Calculated properties

## ε-FeSi(001) surface, 8.9 Å thick film
PBE results
remark: doubtful
work function Φ: 4.56 eV

## Ga (space group Cmce), (010) surface, 15.3 Å film
r2SCAN+D3(BJ) results
work function Φ: 4.79 eV
observed: Ga (Cmce): work function = 4.36 eV

## AlB2-type ScB2 (space group P6/mmm), (11-20) surface, 6.3 Å film
AM05 results
work function Φ: 3.52 eV
observed: work function = 5 eV (single crystal, (11-20) face, synchrotron X-ray photoemission)

## AlMoSi(0001) surface (space group P3212, trigonal), 4.4 Å thick film
PBEsol results
remark: doubtful
work function Φ: 4.29 eV

## MoS6VW (space group Cm, monoclinic), atomically thin sheet, 2L
rev-vdW-DF2 results
work function Φ: 6.02 eV

## Ru2TaTi, (110) slab, ~9 Å thick
PBE results
work function Φ: 4.56 eV

## CoGa, (110) slab, ~12 Å thick, outermost Ga replaced by Al
PBEsol results
work function Φ: 4.94 eV

## ScInN2 (space group R-3m), (10-10) surface, 4.7 Å film
PBEsol results
work function Φ: 3.67 eV